First-principles data

K-Li-Mg-Bi compound KLiMg$_2$Bi$_2$ (P4mm) by GGA-PBEsol -> calculated bandgap energy 0.4 eV
KNO$_3$ (potassium nitrate) (R32) by r2SCAN0 -> cell volume per atom 17 Å3/atom [expt.: KNO3 (R3m): volume 15.04 Å³/atom (123 K, diffraction)]
Ag-Al compound Ag$_5$Al (P4/mmm), at p = 6 GPa by r²SCAN -> cell volume per atom 16 Å3/atom
Ru$_3$InSi$_2$ (ruthenium indium silicide) (P4/mmm) by PET-MAD-S 1.6 (machine-learned potential) -> formation enthalpy -0.5 eV atom⁻¹
Ta$_3$OsRu$_2$Fe$_3$Zn$_3$ (Imm2) by PBEsol+DMFT -> maximum dynamically screened moment of a d shell in the paramagnetic state 0.674 Bohr magnetons, max. instantaneous d moment 1.830 Bohr magnetons, quasi-particle mass in units of the bare band mass 1.500
WAl2Cu (P4/mmm), on the lattice of WPt2Cu by r²SCAN -> average nearest-neighbor distance ⟨d$_{NN}$⟩ 2.653 Å, average Al-site bond length (12 nearest neighbors) 2.735 Å
CdTl$_4$Sb$_4$Te (R3m) by GGA-PBEsol -> isotropic shear modulus μ (Hill approximation) 14.13 GPa, VRH-averaged elastic modulus E 37.54 GPa, elastic modulus C$_{11}$ 59.03 GPa, elastic modulus C$_{12}$ 28.20 GPa, elastic modulus C$_{13}$ 23.06 GPa, elastic modulus C$_{33}$ 61.02 GPa
K$_2$Cu$_2$SSe (Amm2) by r²SCAN -> lowest q = 0 optical phonon frequency ν$_{opt}$ (minus sign if imaginary) 34.75 cm^-1, mean clamped-ion dielectric constant 4.269, mean long-wavelength refractive index 2.066
PtPbBiO6 (P312) by SG4 -> elastic modulus C$_{33}$ 72.36 GPa, elastic modulus C$_{44}$ 45.44 GPa, isotropic Poisson ratio (VRH) 0.282, polycrystalline longitudinal sound velocity 3.872 km/s, speed of sound (shear waves, polycrystal) 2.133 km/s, θ$_D$ from elastic constants 293.3 K
VGeS$_4$ (I4$_1$md) by r²SCAN -> cell volume per atom 19 Å3/atom
n = 3 Ruddlesden–Popper Sr$_4$Ti$_3$O$_{10}$, -0.5% isotropic strain within the (001) plane by r2SCAN+D3(BJ) -> static dielectric constant ε$_0$ 118 [expt.: unstrained Sr4Ti3O10 (I4/mmm): static permittivity 76.1 (ceramic, at 2.2 GHz)]
Cd$_4$Hg$_3$S$_6$Se (R3m), at p = 2 GPa by PET-MAD-S 1.6+D3(BJ) (machine-learned potential) -> lowest q = 0 optical phonon frequency ν$_{opt}$ (minus sign if imaginary) 11.72 cm^-1